{"formula": "cubic SiO2", "sg": "Fd-3m", "case": "+0.5% isotropic strain within the (111) plane", "xc": "PBEsol", "remark": "without LO-TO splitting", "top zone-centre optical mode [1/cm]": 1175, "experiment": "unstrained SiO2 (P42/mnm): highest zone-centre phonon = 966.2 cm⁻¹ (Raman)"}
{"formula": "orthorhombic Al9Ta2Ti", "sg": "Fmmm", "case": "(001) biaxial strain, ε_∥ = +1.5%, ε_⊥ = 0", "xc": "PET-OMat-S (machine-learned potential)", "remark": "without LO-TO splitting", "top zone-centre optical mode [1/cm]": 351}
{"formula": "trigonal AlInPAs", "sg": "P3m1", "case": "uniaxial [11-20] strain of +4.5%", "xc": "PET-MAD-S 1.6 (machine-learned potential)", "remark": "without LO-TO splitting", "top zone-centre optical mode [1/cm]": 374}
{"formula": "orthorhombic SnCSi2O8", "sg": "Immm", "xc": "MACE-MPA-0 (machine-learned potential)", "remark": "without LO-TO splitting", "top zone-centre optical mode [1/cm]": 931}